Simulation summary

Crystal	Space group	System	experiment	Theory	Formation energy [eV per atom]
LiIrSi (lithium iridium silicide)	#129	-	-	r²SCAN	-0.65
Li2Fe2OSe3	#7	-	-	r²SCAN	-1.05
CsCuTeSe2	#15	-	-	r2SCAN+rVV10	-0.55
TlSO3F	#11	-	-	rev-vdW-DF2	-1.50
SbBO3	R3m	-	-	r2SCAN+rVV10	-1.95
Cs2KAs (cesium potassium arsenide)	#129	-	-	r2SCAN+rVV10	-0.48
Cu2Fe4S7	C2	-	-	r²SCAN	-0.52
KLi5O3 (potassium lithium oxide)	#51	-	-	GGA-PBE	-1.55
Tl2MgO4 (thallium magnesium oxide)	#74	-	-	r²SCAN	-1.38
Ca2EuPt3P3	P-62m	-	-	GGA-PBE	-1.16
Zr5Sn3	P63/mcm	-	formation enthalpy -570 kJ/mol	r²SCAN	-0.63
MnSnF6 (manganese tin fluoride)	#148	-	-	r²SCAN	-2.82
Ni3Cm4O9	#12	-	-	r²SCAN	-2.46
RbGaBr4	Pnma	-	-	HSEsol	-1.34
WCoSi (tungsten cobalt silicide)	#91	-	-	r²SCAN	-0.33
RhSbTe	Pmn21	-	-	r²SCAN	-0.56
half-Heusler LiMgBi	-	-	-	HSE	-0.53
LaIr2Si2	I4/mmm	-	-	r²SCAN	-0.95
N2O4 (nitrogen tetroxide)	#14	-	-	r2SCAN+rVV10	-0.23
MoAl5B3C	#156	-	-	r²SCAN	-0.06
GdYH3 (gadolinium yttrium hydride)	#227	-	-	r²SCAN	-0.67
ZrTiTe (zirconium titanium telluride)	#129	-	-	r2SCAN+rVV10	-0.63
BaSr5O6 (barium strontium oxide)	#123	-	-	r²SCAN	-2.92
LuZrNi2Sn2	R3m	-	-	r²SCAN	-0.68
K3Er2Sb3 (potassium erbium antimonide)	#63	-	-	r²SCAN	-0.84
In3AlN4	I-42m	-	-	r²SCAN	-0.45
Li8Sb2O9	#2	spin polarisation off	-	r²SCAN	-1.94
K2CuCrF6 (potassium copper chromium fluoride)	#225	-	-	r²SCAN	-2.75
Sm2Au2CdH2 (samarium gold cadmium hydride)	#127	-	-	r²SCAN	-0.60
KTlO2 (potassium thallium oxide)	#166	-	-	r²SCAN	-1.17
MoTc4N3	P-6m2	-	-	r²SCAN	-0.27
Y3Te4 (yttrium telluride)	#166	-	-	GGA-PBE	-1.36